Simulation summary

## AuCu3-type ScIn$_3$
CHGNet 0.3.0 (machine-learned potential) results
mean atomic volume: 23.9 Å3/atom
expt.: volume = 22.18 Å³/atom (diffraction)